DFT results

crystal, space group, system, functional, result, measured
M-yttrium tantalate, C2/c, -, DFT-HSE06, length of lattice vector a 6.964 Å; b 10.95 Å; lattice parameter c 5.048 Å, "b = 10.931 Å (powder X-ray diffraction, on the paper's own axes)"
Sn2Pb6Se7Te, Pm, -, DFT-r2SCAN, length of lattice vector a 10.71 Å; b 4.371 Å; lattice parameter c 10.82 Å, -
Al3Sc3N2O6, C2/m, -, DFT-HSE06, length of lattice vector a 10.25 Å; b 5.924 Å; lattice parameter c 6.000 Å, -
HfGeS, P4/nmm, -, DFT-PBEsol, length of lattice vector a 3.585 Å; lattice parameter c 7.900 Å; ρ_calc 9.264 g/cc; mean nearest-neighbour (NN) spacing 2.624 Å; minimum distance between any two atoms 2.535 Å, "a = 3.61, c = 7.94 Å, density = 9.09 g/cm³ (tetragonal, X-ray density)"
Pd2V3, I4/mmm, "Ta_V center (13-fold site), 1-in-15 replacement", DFT-r2SCAN, "length of lattice vector a 3.002 Å; lattice parameter c 15.66 Å; doped-site bond distance d_avg, averaged over the 13 nearest neighbours 2.788 Å; atomic volume change ΔΩ/Ω_0 1.521 %", -
gallium(II) sulfide, C2/m, -, r2SCAN+D3(BJ), length of lattice vector a 16.00 Å; b 3.579 Å; lattice parameter c 9.395 Å; ρ_calc 3.886 g/cc; mean nearest-neighbour (NN) spacing 2.330 Å; β angle of the conventional unit cell 104.1 °, GaS (P63/mmc): density = 3.86 g/cm³ (298 K)
AgRb5O2Te, P4/mmm, "Pb_Ag center, 1-in-4 replacement", DFT-r2SCAN, "length of lattice vector a 5.699 Å; lattice parameter c 9.579 Å; doped-site bond distance d_avg, averaged over the 2 nearest neighbours 2.141 Å; atomic volume change ΔΩ/Ω_0 1.263 %", -
ZnPdTi2, F-43m, "Sc_Ti center (next to 4 Pd and 4 Ti), 1-in-16 replacement", DFT-r2SCAN, "length of lattice vector a 6.280 Å; doped-site bond distance d_avg, averaged over the 8 nearest neighbours 2.757 Å; atomic volume change ΔΩ/Ω_0 0.844 %", -
Ti2In, I4/mmm, -, DFT-PBEsol, length of lattice vector a 3.308 Å; lattice parameter c 9.819 Å, -
Zn2HgCd3S6, P3m1, -, DFT-r2SCAN, length of lattice vector a 4.031 Å; lattice parameter c 20.00 Å, -
Zn5Cu4Rh, P4/mmm, -, DFT-r2SCAN, length of lattice vector a 2.972 Å; lattice parameter c 14.29 Å; ρ_calc 8.998 g/cc; mean nearest-neighbour (NN) spacing 2.535 Å; minimum distance between any two atoms 2.523 Å, -
Mg2Si2PAs3, C2, "Se_P center, 1-in-4 replacement", DFT-r2SCAN, "length of lattice vector a 12.28 Å; b 5.835 Å; lattice parameter c 5.886 Å; doped-site bond distance d_avg, averaged over the 4 nearest neighbours 2.568 Å; atomic volume change ΔΩ/Ω_0 1.165 %", -
Ag3PS4, Pmn21, "Co substituting for P, 1 in 4", DFT-r2SCAN, "length of lattice vector a 7.681 Å; b 6.832 Å; lattice parameter c 6.531 Å; doped-site bond distance d_avg, averaged over the 4 nearest neighbours 2.087 Å; atomic volume change ΔΩ/Ω_0 -0.209 %", -
Bi3IrO7, Cmcm, "S_O center (site 2 of 4), 1-in-28 replacement", DFT-r2SCAN, "length of lattice vector a 7.649 Å; b 10.80 Å; lattice parameter c 7.642 Å; doped-site bond distance d_avg, averaged over the 2 nearest neighbours 2.162 Å; atomic volume change ΔΩ/Ω_0 2.592 %", -
barium zirconate, I4/mcm, "Cr_Zr center, 1-in-8 replacement", DFT-PBEsol, "length of lattice vector a 5.860 Å; lattice parameter c 8.295 Å; doped-site bond distance d_avg, averaged over the 6 nearest neighbours 1.968 Å; atomic volume change ΔΩ/Ω_0 -2.252 %", -
Hf2Se3Te, P3m1, -, r2SCAN+D3(BJ), length of lattice vector a 3.800 Å; lattice parameter c 25.49 Å, -